Calculated properties

Within DFT-PBEsol, a W_Hf center in HfZr₃C₄ in #221 (1 in every 4 substituted) is found to have a density of states within about 0.4 eV of the Fermi energy of 0.202 states/eV per atom. Within DFT-PBEsol, a (001)-oriented β-tin telluride surface (9.4 Å thick film) is found to have a calculated smallest valence-to-conduction band gap at the same k-point of 0.288 eV. In experiments on bulk SnTe (Fm-3m), the band gap is 0.18 eV. Within DFT-PBE, RuIr in #166 is found to have a volume of 14.1 Å³/atom. TiTa₂Al₉ in #12 was studied in DFT-PBE (remark: doubtful: it includes the strain energy of another functional's geometry), where its formation enthalpy equals -0.35 eV/atom. In₂AlPAs₂ in #8 was studied in DFT (LDA) (remark: doubtful: the gap is so narrow that the bands may be inverted), where its me* equals 0.03 m₀. A neutral v_Al center (site 2 of 2) in InGaAlN₃ in #156 (vs. pure elements, 36 atoms/cell) was studied in PET-OMat-S (machine-learned potential), where its E_form equals 7.91 eV. a (001)-oriented Fe₄Co surface in #139 (14.1 Å thick film) was studied in r2SCAN+rVV10, where its magnetization M equals 2.57 Bohr magnetons per atom. Within DFT (LDA), a neutral v_Al center (site 2 of 3) in TiTaAl₆ in #65 (32-atom supercell at +1.5% (001) epitaxial strain ({110} in tetragonal indexing), pure-element chemical potentials) is found to have an E_form of 2.80 eV. Within DFT-PBEsol, FePt₂Ni₃ in #123 is found to have an a of 2.635 angstrom and a unit-cell parameter c of 10.58 angstrom. A neutral Kᵢ center in potassium pentafluoroaluminate in #123 (vs. pure elements, 32 atoms/cell) was studied in DFT (LDA) (remark: doubtful: it includes the strain energy of another functional's geometry), where its E_form equals 0.80 eV. The (100) surface of theta-Al2O3 in C2/m (17.4 Å film) was studied in MACE-MPA-0+D3(BJ) (machine-learned potential), where its E_surf equals 0.98 J m-2. In the lab, Al2O3 (phase not stated) shows a mean surface energy of 0.905 J/m² (face). Within DFT-PBEsol, a (010)-oriented technetium dioxide surface in #14 (4.8 Å thick film) is found to have a workfunction of 5.35 eV. face-centered cubic lead was studied in DFT-PBE, where its Drude ħω_p (rms average over x, y and z) equals 8.850 eV and its bulk resistivity × MFP, directional mean equals 8.684 10⁻¹⁶ Ω m². In the lab, Pb (Fm-3m) shows a plasma energy of 7.36 eV (from a Drude fit to permittivity). Within DFT-PBEsol, ScGa3O6 in R3 (remark: doubtful: two programs disagree under PBEsol) is found to have a hole eff. mass (directional harmonic avg.) of 1.894 m₀. calcium disilicide in #70 was studied in PBE+D3(BJ) (remark: doubtful), where its density of states within about 0.4 eV of the Fermi energy equals 0.273 states/eV per atom. a (100)-oriented CaCoNiP₂ surface in #119 (7.7 Å thick film) was studied in DFT-PBEsol, where its average distance from each atom to its closest neighbor equals 2.305 angstrom, its extent of the slab's atomic coordinates along the surface normal equals 5.934 angstrom and its minimum nearest-neighbour distance equals 2.129 angstrom. A two-dimensional (2D) nanosheet of SnGeSe₄ in #10 (4L) was studied in PBE+D3(BJ), where its cleavage energy Ecl equals 0.39 J m-2. Within DFT (LDA), Fe substituting for Cu in CuTi2S4 in I41/amd (1 in 4) (remark: doubtful: it includes the strain energy of another functional's geometry) is found to have a substitution energy E_sub of 0.69 eV. Within SevenNet-l3i5 (machine-learned potential), Mg₄SO₃ in #221 is found to have a formation enthalpy of -2.10 eV/atom. Within DFT-PBEsol, a neutral Ga_Sc center in Sc₂InGaO₆ in #164 (30-atom simulation cell) is found to have an average nearest-neighbor outward relaxation at the defect site of -0.085 angstrom and a greatest distance moved by any host atom of 0.115 angstrom. ZrSSe in #156 was studied in DFT (LDA), where its calculated width of the largest electronic gap close to EF equals 0.399 eV and its calculated energy gap between occupied and unoccupied states equals 0.399 eV. Experimentally, ZrSSe (P-3m1) has a band gap of 1.46 eV (single crystal, n-type, approximate). Within DFT-PBEsol, Hf₂CuAl₃ in #8 is found to have a density of states within about 0.4 eV of the Fermi energy of 0.386 states/eV per atom. A neutral v_C center (next to 4 Mo and 2 W) in WMoC₂ in #25 (32-atom simulation cell) was studied in DFT (r2SCAN) (remark: doubtful), where its density of states within about 0.4 eV of the Fermi energy equals 0.235 states/eV per atom. Within DFT (r2SCAN), a (101̄0)-oriented cesium cadmium bromide surface in #194 (13.2 Å thick film) is found to have a calculated smallest valence-to-conduction band gap at the same k-point of 3.724 eV. When bulk CsCdBr3 (P63/mmc) is measured, the optical gap is 4.1 eV (experimental value quoted from earlier work). A (001)-oriented slab of dicopper antimonide (~12 Å thick, outermost Sb replaced by Pb) was studied in optB88-vdW, where its calculated energy band gap equals 0.00 eV. Within LAK, a neutral C vacancy (site 1 of 2) in 4H-SiC in P63mc (32-atom cell, C-rich) (remark: doubtful: it includes the strain energy of another functional's geometry) is found to have an E_form of 5.25 eV. An In_Ge center (site 3 of 3) in Ge₃Si₃N₈ in #9 (1 in every 6 substituted) was studied in DFT (r2SCAN) (remark: doubtful), where its total magnetic moment per cell equals 0.000 μB and its highest spin magnetic moment among all atomic sites equals 0.000 μB. a (110)-oriented aluminum arsenide surface (8.1 Å thick film) was studied in DFT (r2SCAN), where its VBM depth below vacuum equals 5.67 eV. Measurements on AlAs (F-43m) find an ionisation energy of 6 eV. Within DFT-PBEsol, a (112̄0)-oriented slab of vanadium monoselenide (~7 Å thick, outermost Se replaced by P) is found to have a magnetization M of 0.78 Bohr magnetons per atom. Within DFT-PBE, a neutral v_Ta center (next to 3 C and 1 N) in Ta₂CN in #156 (36-atom simulation cell) is found to have a density of states within about 0.4 eV of the Fermi energy of 0.509 states/eV per atom. Within DFT-PBEsol, a (100)-oriented silver copper sulfide surface in #63 (7.8 Å thick film) is found to have an average distance from each atom to its closest neighbor of 2.254 angstrom, an extent of the slab's atomic coordinates along the surface normal of 6.601 angstrom and a minimum nearest-neighbour distance of 2.138 angstrom. Within DFT (LDA), a neutral Ta-on-Mo antisite (site 2 of 2) in TaMo2ReS8 in Pmm2 (24-atom cell, from the pure elements) (remark: doubtful: it includes the strain energy of another functional's geometry) is found to have an E_form of -0.47 eV.